Calculated properties

Q: What does LDA+U give for monoclinic ZnVF5 [C2/c, No. 15]?
A: The calculated band gap Eg is 2.11 eV.

Task: estimate the PW91 result for trigonal In2NP [P3m1, No. 156].
Answer: calculated band gap Eg 0.00 eV

Experiment gives HfO2 (monoclinic, P21/c) a band gap of 6.0 eV (approximate).
Q: What does GW (G0W0@PBE) give for orthorhombic HfO2 [Pca21, No. 29]?
A: The calculated band gap Eg is 6.02 eV.

Task: estimate the DFT (LDA) result for a 2D slab of Ge4H (remark: doubtful: the gap is so narrow that the bands may be crossed or inverted).
Answer: calculated band gap Eg 0.04 eV

Task: estimate the HSE06@PBE result for a sheet of Ga2SeS [R3m] (2 layers).
Answer: calculated band gap Eg 2.46 eV

Task: estimate the DFT-PBE result for the (100) face of monoclinic TiNbGe2Si2 [C2, No. 5] (6.4 Å thick layer).
Answer: calculated band gap Eg 0.00 eV

Task: estimate the HSE06@PBE result for hexagonal YH3O3 [P63/m, No. 176].
Answer: calculated band gap Eg 5.90 eV

Q: What does HSE06@PBE give for the (010) face of monoclinic Al3PAsSb [Cm, No. 8] (8.2 Å thick layer)?
A: The calculated band gap Eg is 1.72 eV.

Task: estimate the DFT-PBE result for the (100) face of monoclinic ZnSiO3 [C2/m, No. 12] (19.9 Å thick layer).
Answer: calculated band gap Eg 1.45 eV

In experiments on Ga2Te5 (I4/m), the smallest direct gap is 1.36 eV (film, optical absorption corrected for scattering).
Q: What does HSE06@PBE give for tetragonal Ga2Te5 [I4/m, No. 87]?
A: The calculated band gap Eg is 1.56 eV.

Task: estimate the DFT-PBE result for Sc3In2GaN6 [C2/m].
Answer: calculated band gap Eg 0.36 eV

Q: What does DFT-PBEsol give for the (001) face of epsilon-Ti2N [P42/mnm, No. 136] (4.5 Å thick layer)?
A: The calculated band gap Eg is 0.00 eV.